DFT results

r2SCAN+rVV10 predicts that KBe2F5 (P31m) has a magnetic moment of 0.0 μ_B/atom.

DFT-PBE gives Zr2O3S (P4/nmm) a volume of 13 Å³/atom.

DFT-PBE predicts that Y2PtTe2 (R-3m) has an E_form of -1.1 eV atom⁻¹.

derived from G0W0 from HSE06 gives LiCaH3 (R-3c) a G0W0 correction to the HSE06 band gap of 1.19 eV.

r2SCAN+U gives CsCrO2 (Pna21) a volume of 19 Å³/atom.

DFT-r2SCAN gives V3O5(OH) (Cm) an E_form of -2.4 eV atom⁻¹.

When B2O3 (P3121) is measured, the volume is 9.05 Å³/atom (diffraction). r2SCAN+rVV10 gives B2O3-I a volume of 9 Å³/atom.

DFT-r2SCAN predicts that Fe3MoN4 (Pm-3m) has a largest atomic magnetic moment of 3.44 Bohr magnetons, a magnetization of 0.00 T, a magnitude of the spin polarisation P at the Fermi energy of 0.0 % and an energy by which FM order is favored over the best competing order of -237 meV per magnetic atom.

DFT-r2SCAN predicts that Ce2SbO2 (I4/mmm) has a largest atomic magnetic moment of 0.65 Bohr magnetons, a magnetization of 0.16 T, a magnitude of the spin polarisation P at the Fermi energy of 75 % and an energy by which FM order is favored over the best competing order of 4 meV per magnetic atom.

r2SCAN+U predicts that CrCl (Fm-3m) has a volume of 20 Å³/atom.

DFT-r2SCAN gives NaIrAsO6 (P312) a volume of 12 Å³/atom.

DFT-r2SCAN predicts that VFeBC (Cmcm) has a volume of 8 Å³/atom.

DFT-PBE gives ThUOs2 (R-3m) a volume of 22 Å³/atom.

DFT-PBE gives YNb4N5 (R-3m) an E_form of -1.2 eV atom⁻¹.

r2SCAN+rVV10 predicts that CsPt3Bi3 (P-3m1) has a volume of 33 Å³/atom.

DFT-PBE predicts that ordered Cs0.5K0.5 (Cmcm) has a calculated density of 1.50 g cm⁻³, a ΔE vs. competing phases of 14 meV atom⁻¹, a cohesive energy of the solid of 0.78 eV atom⁻¹ and an electronic DOS g(EF) of 1.02 per eV per atom.

DFT-r2SCAN gives Ba2CuO2(OH)2 (P2_1/m) an E_form of -1.9 eV atom⁻¹.

DFT-r2SCAN gives Mn5VN4 (Cmmm) a calculated density of 5.99 g cm⁻³, a ΔE vs. competing phases of 86 meV atom⁻¹, a cohesive energy of the solid of 4.62 eV atom⁻¹ and an electronic DOS g(EF) of 0.47 per eV per atom.

DFT-r2SCAN gives TlYI4 (P4/mmm) a calculated density of 5.30 g cm⁻³, a ΔE vs. competing phases of 252 meV atom⁻¹ and a cohesive energy of the solid of 2.97 eV atom⁻¹.

DFT-PBE predicts that Ti2B2C (R-3m) has a modulus of elasticity in shear of 225 GPa and an E of 518 GPa.

DFT-r2SCAN predicts that SrTi2O2 (R-3m) has a calculated band-gap energy of 0.0 eV.

PBEsol+DMFT at 600 K predicts that SrLaNiO4 (I4mm) has a DMFT magnetic-ion character of the band-edge states (lesser of the two edge values, 0 if there is no gap or a broad band defines it) of 0.0 %.

DFT-r2SCAN gives CeNiPd4As3 (Cmcm) an E_form of -0.6 eV atom⁻¹.

DFT-r2SCAN gives MgNiGa (P6_3/mmc) (no spin) a bulk modulus B of 99 GPa.

When BiOBr (tetragonal, E0_1 type, P4/nmm) is measured, the density is 8.082 g/cm³. DFT-r2SCAN predicts that BiOBr (Pnma) has a calculated density of 7.52 g cm⁻³ and a cohesive energy of the solid of 3.29 eV atom⁻¹.

G0W0 from HSE06 gives NaSnP (P63mc) a smallest direct quasiparticle gap from G0W0 on top of HSE06 of 2.05 eV and a difference between the lowest direct and fundamental band gaps (E_dir − Eg) from G₀W₀ on top of HSE06 of 0.69 eV.

r2SCAN+rVV10 predicts that CaTi2N2Cl4 (C2/m) has a magnetic moment of 0.0 μ_B/atom.

r2SCANh predicts that CdHfTeO6 (P-31c) has an E_form of -2.0 eV atom⁻¹.

DFT-HSE06 gives NaCuSnSe2 (P63mc) a volume of 24 Å³/atom.

DFT-r2SCAN predicts that Rb6Fe2O5 (Cm) has a calculated density of 4.02 g cm⁻³, a ΔE vs. competing phases of 0 meV atom⁻¹ and a cohesive energy of the solid of 3.57 eV atom⁻¹.

vdW-DF-cx gives CaHI (P4/nmm) a magnetic moment of 0.0 μ_B/atom.

DFT-r2SCAN gives YNi2Al3 (P6/mmm) a volume of 16 Å³/atom.